HLE17 run on RuPd7 in Fm-3m, Mn substitutional on Ru, 1 of 4 replaced finished: density of states N(E) averaged over approximately EF ± 0.4 eV = 1.052 states/eV per atom, near-EF spin polarization = -37.20 %, largest local magnetic moment (spin contribution) = 4.389 μ_B
LDA (VWN) run on D03 Fe3Ge, Ag substitutional on Fe (next to 4 Fe and 4 Ge), 16.7% Ag doping finished: density of states N(E) averaged over approximately EF ± 0.4 eV = 0.800 states/eV per atom, near-EF spin polarization = -24.18 %, net μ_spin per cell = 9.303 μ_B, largest local magnetic moment (spin contribution) = 2.462 μ_B
OFR2 run on Sr2Pt3Sn in R-3m, Ba substitutional on Sr, 1 of 8 replaced finished: density of states N(E) averaged over approximately EF ± 0.4 eV = 0.450 states/eV per atom
mBEEF run on Ta2GaC MAX phase, Ge substitutional on C, 1 of 8 replaced finished: density of states N(E) averaged over approximately EF ± 0.4 eV = 0.396 states/eV per atom
mBEEF run on Zr5CSb3 in P63/mcm finished: density of states N(E) averaged over approximately EF ± 0.4 eV = 0.529 states/eV per atom
HSE run on La3Bi2Te in P-3m1, neutral vacant Te site, simulation box of 24 atoms finished: density of states N(E) averaged over approximately EF ± 0.4 eV = 0.379 states/eV per atom
HSE12s run on Ti2PdIn in P4/mmm, neutral C interstitial, 32-atom cell finished: density of states N(E) averaged over approximately EF ± 0.4 eV = 0.798 states/eV per atom
GGA-PBEsol run on Ti4InGeC2 in P-6m2, neutral Ti vacancy (site 1 of 2), 32-atom cell (remark: doubtful: the average over energy may be far from the value at the Fermi level itself, and can even change the other way) finished: density of states N(E) averaged over approximately EF ± 0.4 eV = 0.408 states/eV per atom
r²SCAN run on HfZr2CN2 in I4/mmm finished: density of states N(E) averaged over approximately EF ± 0.4 eV = 0.245 states/eV per atom
HSE run on Sr2AuBi in P4/mmm finished: density of states N(E) averaged over approximately EF ± 0.4 eV = 0.263 states/eV per atom
TM run on Sr3Pd4Sb4 in Pmmm finished: density of states N(E) averaged over approximately EF ± 0.4 eV = 0.347 states/eV per atom
HSE run on MgLa2CoC in P4/mmm, Fe substitutional on Co, 1 of 6 replaced finished: density of states N(E) averaged over approximately EF ± 0.4 eV = 0.487 states/eV per atom
HSE run on Zr2InSn in P4/mmm, Cd substitutional on In, 1 of 8 replaced finished: density of states N(E) averaged over approximately EF ± 0.4 eV = 0.430 states/eV per atom
HSE run on BaAuP in P6_3/mmc, Sn substitutional on P, 25% Sn doping finished: density of states N(E) averaged over approximately EF ± 0.4 eV = 0.187 states/eV per atom
r²SCAN run on MnFe5 in P1 finished: density of states N(E) averaged over approximately EF ± 0.4 eV = 1.180 states/eV per atom
r²SCAN run on Ca2Rh3Ni in R-3m, neutral interstitial H atom, simulation box of 24 atoms finished: density of states N(E) averaged over approximately EF ± 0.4 eV = 0.781 states/eV per atom
BEEF-vdW run on Pd12AuBi3 in P4/mmm, Pt substitutional on Pd (site 2 of 5), 1 of 24 replaced finished: density of states N(E) averaged over approximately EF ± 0.4 eV = 0.572 states/eV per atom
mBEEF run on ZrNi2Cu3 in Cmmm finished: density of states N(E) averaged over approximately EF ± 0.4 eV = 0.575 states/eV per atom
r2SCAN+SOC run on Ca2RhIn3 in P6_3/mmc, neutral vacant Rh site, simulation box of 36 atoms finished: density of states N(E) averaged over approximately EF ± 0.4 eV = 0.481 states/eV per atom
HSE run on PdZn8 in I4/mmm finished: density of states N(E) averaged over approximately EF ± 0.4 eV = 0.207 states/eV per atom
HSE run on Sr2MgGa3Al4 in C222, Ca substituting for Sr, 1 in 6 finished: density of states N(E) averaged over approximately EF ± 0.4 eV = 0.218 states/eV per atom
GGA-PBEsol run on Ag3SiTe4 in Pmn2_1 finished: density of states N(E) averaged over approximately EF ± 0.4 eV = 0.488 states/eV per atom
HSE run on TiCu8 in I4/mmm, Pt substituting for Cu (next to 10 Cu and 2 Ti), 1 in 24 finished: density of states N(E) averaged over approximately EF ± 0.4 eV = 0.437 states/eV per atom
TM run on Sr3MgAl8 in R3m (remark: doubtful) finished: density of states N(E) averaged over approximately EF ± 0.4 eV = 0.553 states/eV per atom
LDA run on CaCo2As2 in I4/mmm finished: density of states N(E) averaged over approximately EF ± 0.4 eV = 0.744 states/eV per atom, near-EF spin polarization = -4.97 %, largest local magnetic moment (spin contribution) = 0.587 μ_B; vs experiment: ordered moment 0.37 μB (for Co, 10 K, saturation magnetisation)
GGA-PBEsol run on Sr3Al2SnO9 in P-3m1, neutral interstitial H atom, simulation box of 45 atoms finished: density of states N(E) averaged over approximately EF ± 0.4 eV = 0.517 states/eV per atom
r2SCAN+D3(BJ)-ATM run on ordered Sr1.75Ca0.25RuGa in R3m finished: density of states N(E) averaged over approximately EF ± 0.4 eV = 0.649 states/eV per atom
r²SCAN run on Fe5Si3 in P63/mcm, Ga substituting for Fe (15-fold site), 1 in 20 finished: density of states N(E) averaged over approximately EF ± 0.4 eV = 0.629 states/eV per atom, near-EF spin polarization = -54.29 %, largest local magnetic moment (spin contribution) = 2.329 μ_B
r2SCAN+SOC run on HfRu3C in Pm-3m, Sc substitutional on Hf, 1 of 8 replaced finished: density of states N(E) averaged over approximately EF ± 0.4 eV = 0.305 states/eV per atom
optB88-vdW run on purple plague (AuAl2) in Fm-3m, Mg substituting for Al, 12.5% Mg (remark: doubtful) finished: density of states N(E) averaged over approximately EF ± 0.4 eV = 0.372 states/eV per atom
HISS run on ordered Zn2MgIn0.5Ga0.5 in P-1 finished: density of states N(E) averaged over approximately EF ± 0.4 eV = 0.277 states/eV per atom, ΔH_mix relative to Zn2GaMg (C2/m) and Zn2InMg (C2/m) = 6.463 meV atom⁻¹
r2SCAN+SOC run on Zr4P3S in R-3m, Ta substitutional on Zr (next to 6 P), 1 of 16 replaced (remark: doubtful: the cells may differ in a second way, such as a distortion that only some of them made, so their differences needn't come from the stated change) finished: density of states N(E) averaged over approximately EF ± 0.4 eV = 0.409 states/eV per atom